First-principles data

delta-molybdenum mononitride [P6₃mc]; BLYP; atomic volume 10.6 Å3/atom; vs expt.: volume = 10.01 Å³/atom (diffraction)